Computed values

Calculations on Rb2TeBr6 [I4/m] with PET-OMat-S (machine-learned potential) yield a volume of 38.7 A^3/atom.
With PET-OMat-S (machine-learned potential), we obtain for AgCuCdSiSe4 [I-4] a volume of 24.7 A^3/atom.
Calculations on cubic HfNi₂Ga [Fm3̄m] with PBEsol yield a volume of 13.5 A^3/atom. Experimentally, it has a volume of 13.81 Å³/atom (diffraction).
With SG4, we obtain for Ca5Au2O8 [I4/mmm] a volume of 13.0 A^3/atom.
With HSE06, we obtain for SrRu2O6 [P-31m] (-3% biaxial strain in the (0001) plane) a volume of 13.3 A^3/atom.
Calculations on TiF4 [Fdd2] with PBEsol yield a volume of 13.1 A^3/atom.
With PBEsol, we obtain for Mg3CdHg2Se2Te4 [P1] (remark: doubtful: it relaxed to a cell whose proportions differ from the given one's by over 8%) a volume of 31.5 A^3/atom.
With HSE06+D3(BJ), we obtain for rhombohedral Pt₃Te₅Se [R3] a volume of 22.4 A^3/atom.
Calculations on tetragonal Ti₂V₂Au [I4/mmm] with r2SCAN yield a volume of 15.3 A^3/atom.
With LDA, we obtain for trigonal Li₃Lu₂ScTe₆ [P3̄1m] a volume of 24.8 A^3/atom.
With r2SCAN, we obtain for tetragonal ReAlSn [P4/nmm] a volume of 16.7 A^3/atom.
With PBEsol, we obtain for monoclinic SnPbZn₂SeTe₃ [Pm] a volume of 30.0 A^3/atom.
Calculations on orthorhombic Sc₃GeSe₂ [Immm] with optB88-vdW yield a volume of 20.8 A^3/atom.
Calculations on monoclinic CdZn₂SSe₂ [Cm] (under uniaxial strain of +1% in the [100] direction) with Stillinger-Weber (force field) yield a volume of 23.5 A^3/atom.
Calculations on rhombohedral Ag₅Sn [R32] ((101̄0) in-plane biaxial strain of +2.4%) with PBEsol yield a volume of 18.0 A^3/atom.
With MACE-MPA-0 (machine-learned potential), we obtain for orthorhombic BaSrIr₄Ge₄ [Cmmm] a volume of 20.6 A^3/atom.